With DFT (r2SCAN), we obtain for La2Zr2O7 [Fd-3m] a lattice constant a of 10.813 Å. In experiments on it, a = 10.795 Å (powder XRD at ambient conditions).
With B3LYP, we obtain for orthorhombic MoI$_{2}$ [Cmce, No. 64] (remark: it relaxed far from the starting structure) a calculated band gap of 2.85 eV.
With DFT (PBE), we obtain for tetragonal MnPt [P4/mmm, No. 123] a volume of 14.6 Å³/atom. In the lab, MnPt (P4/mmm) shows a volume of 14.66 Å³/atom (diffraction).
Calculations on alpha-GeSe [Pnma] (on the r2SCAN+rVV10 structure) with G0W0@r²SCAN yield a calculated band gap of 1.53 eV. Experiment gives it a band gap of 1.2 eV (optical).
Calculations on layered LiCoO2 with HSE06+D3 yield a highest phonon at Γ with LO-TO splitting of 758 cm⁻¹.
Calculations on orthorhombic CsSCN [Pnma, No. 62] with r²SCAN+rVV10 yield a lattice constant a of 7.885 Å, a lattice constant b of 6.186 Å and a lattice constant c of 8.346 Å. Experimentally, it has a = 7.978, b = 6.332, c = 8.332 Å (diffraction, on the paper's own axes).
Calculations on rock-salt NiO with rev-vdW-DF2 (remark: in its own antiferromagnetic order) yield a magnetic moment of 0.00 μB/atom.
With r²SCANh, we obtain for orthorhombic CrCl$_{2}$ [Pnnm, No. 58] a formation energy of -1.54 eV/atom. In experiments on it, the formation enthalpy is -395 kJ/mol (298 K).
With rev-vdW-DF2, we obtain for tetragonal HoPO$_{4}$ [I4$_{1}$/amd, No. 141] a lattice constant a of 6.877 Å and a lattice constant c of 6.025 Å. Measurements on HoPO4 (I41/amd) find a = 6.901, c = 6.031 Å (zircon).
With DFT (r2SCAN), we obtain for skutterudite LaRu$_{4}$P$_{12}$ a lattice constant a of 8.085 Å. Experiment gives LaRu4P12 (Im-3) a = 8.06 Å (filled skutterudite).
With hybrid DFT (HSE06), we obtain for monoclinic PbCu$_{2}$O$_{2}$ [C2/c, No. 15] a lattice constant a of 8.256 Å, a lattice constant b of 8.478 Å, a lattice constant c of 5.981 Å and a cell angle β of 132.08 degrees. In the lab, it shows a = 8.223, b = 8.289, c = 6.015 Å (diffraction, on the paper's own axes).
Calculations on tetragonal BiCuOSe [P4/nmm, No. 129] with RPBE yield an elastic constant C33 of 83.3 GPa, an elastic constant C44 of 15.6 GPa and an elastic constant C66 of 35.3 GPa.
Calculations on orthorhombic ZnSb [Pbca, No. 61] with rVV10 yield a longitudinal speed of sound of 3.68 km/s, a transverse speed of sound of 2.11 km/s and a Debye temperature of 235 K. In experiments on it, the longitudinal speed of sound is 4.088 km/s (polycrystal, 295 K, ultrasonic pulse-echo), the transverse speed of sound is 2.25 km/s (at room temperature, from ultrasonic elastic constants) and the Debye temperature is 225 K (orthorhombic, 80 K).
With HSE06 with spin-orbit coupling, we obtain for antifluorite Mg$_{2}$Pb (on the r2SCAN structure) a calculated band gap of 0.00 eV.
With HSE06+D3, we obtain for Na2CdGe2S6 [Cc] a calculated least direct gap of 3.52 eV.
With r²SCAN+D4, we obtain for cubic NaBrO3 [#198] a static dielectric constant of 5.8. In experiments on it, the static permittivity is 5.7 (298 K, at 1 kHz, constant stress).
With r²SCAN-L, we obtain for α-Zn3P2 [P42/nmc] a formation energy of -0.25 eV/atom. As measured, it has a formation enthalpy of -0.32969 eV/atom (298 K).
With vdW-DF3-opt2, we obtain for monoclinic CsSbSe$_{2}$ [P2$_{1}$/c, No. 14] a formation energy of -0.72 eV/atom.
Calculations on LuIr2 [Fd-3m] with BLYP yield a formation energy of -0.88 eV/atom.
Calculations on eitelite Na$_{2}$Mg(CO$_{3}$)$_{2}$ with HSEsol yield a calculated least direct gap of 6.70 eV.
Calculations on rock-salt CsF (on the r2SCAN structure) with DD-RSH-CAM with spin-orbit coupling yield a calculated band gap of 10.74 eV. In experiments on it, the band gap is 10.0 eV.
With PBE0, we obtain for filled skutterudite CeRu4P12 a spin moment of Ce of 0.92 μB.
With vdW-DF-cx, we obtain for D022 VNi$_{3}$ [I4/mmm, No. 139] a magnetic moment of 0.00 μB/atom.
With revPBE, we obtain for hexagonal Fe$_{2}$(SeO$_{3}$)$_{3}$ [P6$_{3}$/m, No. 176] a lattice constant a of 8.347 Å and a lattice constant c of 7.598 Å. Measurements on Fe2(SeO3)3 (P63/m) find a = 7.872, c = 7.326 Å (single crystal, single-crystal X-ray diffraction).
Calculations on Pd3P2S8 [P-3m1] with revPBE (remark: it relaxed far from the starting structure) yield a formation energy of -0.34 eV/atom.
Calculations on face-centered cubic Pb with PET-OMat, Reuss's bound at 300 K, on a structure that the potential relaxed and DFT didn't yield a bulk modulus of 41 GPa. Measurements on Pb (Fm-3m) find a bulk modulus of 43 GPa (300 K).
Calculations on orthorhombic Sr$_{2}$Si$_{5}$N$_{8}$ [Pmn2$_{1}$, No. 31] (on the r2SCAN structure) with HISS yield a calculated least direct gap of 5.15 eV. In experiments on it, the optical gap is 4.4 eV (approximate, reflection spectrum).
With DFT (PBE), we obtain for orthorhombic CsB$_{3}$O$_{5}$ [P2$_{1}$2$_{1}$2$_{1}$, No. 19] a volume of 14.5 Å³/atom. Experiment gives it a volume of 13.35 Å³/atom (diffraction).
With DFT (PBEsol), we obtain for TmFeO3 [Pnma] an electronic permittivity of 16.6.
With r²SCAN+D4, we obtain for CsCl-type ScIr a lattice constant a of 3.201 Å. Experiment gives it a = 3.206 Å.
With BLYP, we obtain for tetragonal NaAlGe [P4/nmm, No. 129] a longitudinal speed of sound of 4.23 km/s, a transverse speed of sound of 2.34 km/s and a Debye temperature of 272 K.
Calculations on ScCl3 [R-3] with MS2 yield a lattice constant a of 6.429 Å and a lattice constant c of 18.870 Å. When it is measured, a = 6.38, c = 17.79 Å (hexagonal).